Calculated properties

At the r2SCANh level, ordered BeGeAs$_{0.5}$P$_{1.5}$ in C2, monoclinic shows a volume of 18 Å³ per atom.

According to r2SCAN+rVV10, Pb$_6$Se$_5$ in C2/m, monoclinic has a volume of 30 Å³ per atom.

At the DFT-HSE06 level, ordered MgSe$_{0.8}$S$_{0.2}$ in Cmc2$_1$, orthorhombic shows a volume of 26 Å³ per atom.

According to r2SCANh, Mg$_2$VO$_3$ in P-3m1, trigonal has a volume of 9 Å³ per atom.

According to DFT-r2SCAN, Sr3Sn2O7 in Cmc21 has a volume of 14 Å³ per atom. As measured, Sr3Sn2O7 (Cmcm) has a volume of 14.12 Å³/atom (diffraction).

According to DFT-r2SCAN, LiBeP in P4/nmm has a volume of 13 Å³ per atom. Experiment gives LiBeP (P4/nmm) a volume of 13.15 Å³/atom (diffraction).

According to DFT-r2SCAN, Mg3ZnS4 in Pmn21 has a volume of 22 Å³ per atom.

According to DFT-r2SCAN, CsNa$_2$Be$_6$(BO$_3$)$_5$ in C2, monoclinic has a volume of 11 Å³ per atom. Experiment gives it a volume of 11.24 Å³/atom (293 K, diffraction).

According to DFT-r2SCAN, K2Ca4Si8O21 in P-1 has a volume of 14 Å³ per atom. When it is measured, the volume is 13.75 Å³/atom (298 K, diffraction).

At the DFT-r2SCAN level, Ca$_2$BiMnO$_6$ in Cmc2$_1$, orthorhombic shows a volume of 14 Å³ per atom.

According to DFT-HSE06, AgIn$_3$As$_2$Te$_2$ in P-4m2, tetragonal has a volume of 31 Å³ per atom.

At the r2SCAN+rVV10 level, Sc5SnTe5 in C2/m shows a volume of 27 Å³ per atom.

At the DFT-r2SCAN level, TaAl2 in Pnma shows a volume of 16 Å³ per atom.

According to r2SCAN+rVV10, CoPd$_2$Te$_2$ in Ibam, orthorhombic has a volume of 18 Å³ per atom.

According to DFT-r2SCAN, Sr$_3$CaIrO$_6$ in R-3c, rhombohedral has a volume of 14 Å³ per atom.

According to DFT-r2SCAN, Ni$_2$PdSi$_4$ in C2/m, monoclinic has a volume of 13 Å³ per atom.

According to DFT-r2SCAN, ZrWO$_4$ in P2/c, monoclinic has a volume of 12 Å³ per atom.

According to DFT-r2SCAN, Ba8Ga8O19 in C2/m has a volume of 15 Å³ per atom.

At the r2SCAN+rVV10 level, SrGa$_4$Se$_7$ in Pc, monoclinic shows a volume of 26 Å³ per atom.

At the DFT-r2SCAN level, Hf2N2S in Immm shows a volume of 17 Å³ per atom.

At the r2SCAN+rVV10 level, Y$_3$AlC in Pm-3m, cubic shows a volume of 23 Å³ per atom.

At the DFT-r2SCAN level, La$_2$Ti$_2$O$_7$ (lanthanum dititanate) in C2/m, monoclinic shows a volume of 17 Å³ per atom. Experimentally, La2Ti2O7 (P21) has a volume of 12.65 Å³/atom (diffraction).

According to DFT-r2SCAN, paramelaconite (Cu$_4$O$_3$) has a volume of 12 Å³ per atom. In experiments on it, the volume is 12.09 Å³/atom (diffraction).

According to DFT-r2SCAN, wulfenite (PbMoO4) in I41/a has a volume of 15 Å³ per atom. In experiments on PbMoO4 (I41/a), the volume is 14.88 Å³/atom (diffraction).